Computed values

With DFT-PBEsol, we obtain for TiNbCoRu (Imma, #74) a volume per atom of 14 Å³/atom.
Calculations on W2CrMoO12 (Amm2) with LDA+U yield a volume per atom of 13 Å³/atom.
With DFT-PBEsol, we obtain for ordered Sn0.25Si0.75O2 (C2, #5) a volume per atom of 16 Å³/atom.
With DFT-PBEsol, we obtain for Hf3ZrNb4N8 (P-6m2, #187) a volume per atom of 11 Å³/atom.
With PET-OMat-S (machine-learned potential), we obtain for InGaAl2Sb4 (I-42m, #121) a volume per atom of 32 Å³/atom.
Calculations on ordered AlAs0.5P0.5 (P-4m2, #115) with PET-OMAD-S (machine-learned potential) yield a volume per atom of 22 Å³/atom.
Calculations on Zn3Al2Si3N8 (Pm, #6) with SevenNet-l3i5 (machine-learned potential) yield a volume per atom of 11 Å³/atom.
With DFT-PBEsol, we obtain for lacunar spinel Mo4GaS8 (F-43m, #216) a volume per atom of 17 Å³/atom. Experiment gives it a volume of 17.77 Å³/atom (diffraction).
Calculations on TiNbC2 (R-3m, #166) with DFT-r2SCAN yield a volume per atom of 11 Å³/atom.
With PBEsol+D3, we obtain for ordered AlSe0.5S0.5 (R3m, #160) a volume per atom of 22 Å³/atom.
Calculations on RuCoAl2 (P4/mmm, #123) with DFT-PBEsol yield a volume per atom of 12 Å³/atom.
Calculations on RuNiGaAl (P4mm) with DFT-PBEsol yield a volume per atom of 13 Å³/atom.
With PBE+D3(BJ), we obtain for ordered Zr0.75Ti0.25Te2 (P2/m, #10) (remark: doubtful) a volume per atom of 27 Å³/atom.
Calculations on ordered Ga0.5Al0.5Sb (R3m, #160) with DFT (LDA) yield a volume per atom of 28 Å³/atom.
With DFT-r2SCAN, we obtain for β-Ge3N4 (P63/m) a volume per atom of 12 Å³/atom.
Calculations on HgZnSSe (P3m1, #156) with SevenNet-l3i5 (machine-learned potential) yield a volume per atom of 25 Å³/atom.
With DFT-r2SCAN, we obtain for Ga8PAs7 (Cm) a volume per atom of 23 Å³/atom.
With DFT-PBEsol, we obtain for HfCd (P4/nmm, #129) a volume per atom of 21 Å³/atom.
With PET-OMAD-S (machine-learned potential), we obtain for ordered Sn0.25Ge0.75 (Cc, #9) a volume per atom of 23 Å³/atom.
Calculations on RhCo (R-3m) with DFT-PBE yield a volume per atom of 13 Å³/atom.
With SevenNet-0 (machine-learned potential), we obtain for Ta3NbN4 (C2) a volume per atom of 11 Å³/atom.
Calculations on PbZrO3 (P4mm) with DFT (LDA) yield a volume per atom of 14 Å³/atom. In the lab, PbZrO3 (Pbam) shows a volume of 14.25 Å³/atom (300 K, diffraction).
Calculations on beta-Cu2HgI4 (I-42m) with PET-OMat-S+D3(BJ) (machine-learned potential) yield a volume per atom of 31 Å³/atom. In the lab, it shows a volume of 32.45 Å³/atom (diffraction).
With DFT-PBEsol, we obtain for Co2PdPt3Ni2 (Amm2) a volume per atom of 13 Å³/atom.
With CHGNet 0.3.0 (machine-learned potential), we obtain for BaLaGaO4 (I4mm, #107) a volume per atom of 15 Å³/atom. When BaLaGaO4 (P212121) is measured, the volume is 15.42 Å³/atom (diffraction).
Calculations on InGa2As3 (Imm2, #44) with SevenNet-l3i5 (machine-learned potential) yield a volume per atom of 26 Å³/atom.
With PET-OMat-S (machine-learned potential), we obtain for ordered ScAs0.25P0.75 (Pm-3m, #221) a volume per atom of 19 Å³/atom.
With DFT-r2SCAN, we obtain for Ta2NbWO8 (Pmmm, #47) a volume per atom of 12 Å³/atom.
Calculations on Ti4C3N (Pm-3m, #221) with DFT-PBEsol yield a volume per atom of 10 Å³/atom.
With PBE+D3(BJ), we obtain for In2GaSe3 (P1) a volume per atom of 28 Å³/atom.
With PET-MAD-S 1.6+D3(BJ) (machine-learned potential), we obtain for rutile ZnF2 (P42/mnm) a volume per atom of 11 Å³/atom. Measurements on it find a volume of 11.55 Å³/atom (diffraction).
With SevenNet-0 (machine-learned potential), we obtain for ScTi3N4 (Pm-3m) a volume per atom of 10 Å³/atom.